* AlGa₂Sb₃ in P3m1, trigonal: PBEsol calculated minimum direct energy gap 0.235 eV
* InSc₂F₉ in Cmmm, orthorhombic: PBE calculated minimum direct energy gap 5.367 eV
* rutile HfO₂ in P4₂/mnm, tetragonal: PBE0@PBE calculated minimum direct energy gap 6.671 eV; vs measured: HfO2 (monoclinic, P21/c): smallest direct gap = 5.61 eV (powder, 300 K, diffuse reflectance)
* WSSe, sheet, +0.8% biaxial strain in its plane: HSE06@PBE calculated minimum direct energy gap 2.069 eV
* ordered BiSbSe₁.₅Te₁.₅ in Pm, monoclinic, (001) in-plane biaxial strain of -1%: HSE06 calculated minimum direct energy gap 0.497 eV
* LaYAl₂O₆ in I4̄2m, tetragonal: HSE06@PBE calculated minimum direct energy gap 5.461 eV
* YBa₂NbO₆ in P4/mmm, tetragonal: HSE06 calculated minimum direct energy gap 1.445 eV; vs measured: YBa2NbO6 (Fm-3m): band gap = 3.8 eV (powder, diffuse reflectance)
* SnSSe, two-dimensional crystal: HSEsol calculated minimum direct energy gap 1.814 eV
* K2CdSiSe4 in I-4, +1.5% uniaxial strain along [110]: HSEsol calculated minimum direct energy gap 2.845 eV
* ScInSe3 in I-4m2, +3% biaxial strain in the (001) plane: PBEsol calculated minimum direct energy gap 0.251 eV
* AgBr in Fm-3m, on the lattice of AgCl: PBEsol calculated minimum direct energy gap 2.856 eV; vs measured: unstrained AgBr (phase not stated): smallest direct gap = 4.44 eV (4.2 K, exciton peak plus binding energy, optical absorption)
* AlBN2 in P3m1, -1.6% biaxial strain in the (0001) plane: HSE06@PBE calculated minimum direct energy gap 6.626 eV
* Al₃As₂Sb in Imm2, orthorhombic, under +2.25% shear between [100] and [001]: LDA calculated minimum direct energy gap 1.123 eV
* Bi2Se2Te, sheet: HSE06 calculated minimum direct energy gap 1.939 eV
* InAlSb2 in P3m1, +1.2% biaxial strain in the (0001) plane: HSE06 calculated minimum direct energy gap 0.680 eV
* alpha-BiI in C2/m, monoclinic: LDA calculated minimum direct energy gap 0.460 eV; vs measured: band gap = 0.17 eV (roughly, a direct gap, at 80 K, by angle-resolved photoemission, on a single crystal)
* GeSb₂Se₂Te₂, two-dimensional crystal: PBE calculated minimum direct energy gap 0.786 eV
* Ba₃SrTa₂O₉ in P3̄m1, trigonal: PBEsol calculated minimum direct energy gap 3.533 eV
* Zn₂In₂O₅ in P6₃/mmc, hexagonal: PBEsol calculated minimum direct energy gap 0.799 eV
* GaSbBr₆, two-dimensional crystal, under an in-plane biaxial strain of +1.5%: AM05 calculated minimum direct energy gap 2.306 eV
* YAl₄N₅ in I4/m, tetragonal: PBE calculated minimum direct energy gap 2.784 eV
* ordered Sn₀.₅Ge₀.₅O₂ in I4₁/a, tetragonal: HSE06@PBE calculated minimum direct energy gap 2.549 eV
* Mo2Se3Te in Imm2, +3% biaxial strain in the (010) plane, other dimensions held: r2SCAN+D3(BJ) calculated minimum direct energy gap 0.675 eV; vs measured: Mo2Se3Te (alloy, P63/mmc): optical gap = 1.42 eV (1 layer, photoluminescence peak)
* Cd4ZnSeS4 in Cm: HSE06@PBE calculated minimum direct energy gap 1.941 eV